Computed values

According to r²SCANh, LiMg2MnN4 in #31 (without spin polarization) has an atomic volume of 12 Å^3/atom.
According to DFT (r2SCAN), Lu6PtGe2Si8 in #25 has an atomic volume of 19 Å^3/atom.
According to DFT (r2SCAN), WMo2B3 in Cmcm has an atomic volume of 10 Å^3/atom.
At the r²SCAN+rVV10 level, KInGe4Se10 in I-4 shows an atomic volume of 36 Å^3/atom.
At the DFT (r2SCAN) level, Mn2Co2GeSi in #11 shows an atomic volume of 12 Å^3/atom.
At the DFT (r2SCAN) level, Ca5EuMn2N6 in #6 shows an atomic volume of 16 Å^3/atom.
At the r²SCAN+rVV10 level, LaB2C2 in P4/mbm shows an atomic volume of 12 Å^3/atom. When LaB2C2 (P4/mbm) is measured, the volume is 11.55 Å³/atom (diffraction).
According to DFT (PBEsol), ordered Ti3In0.5Ga0.5 in #200 has an atomic volume of 17 Å^3/atom.
At the r²SCAN+rVV10 level, InSbTe3 in Pnma shows an atomic volume of 33 Å^3/atom.
At the r²SCANh level, Y12AuTa3O28 in #3 shows an atomic volume of 13 Å^3/atom.
At the r²SCAN+U level, Ni2SnO4 in #227 shows an atomic volume of 11 Å^3/atom.
According to r²SCAN+rVV10, Li2VO3(OH) in #4 has an atomic volume of 10 Å^3/atom.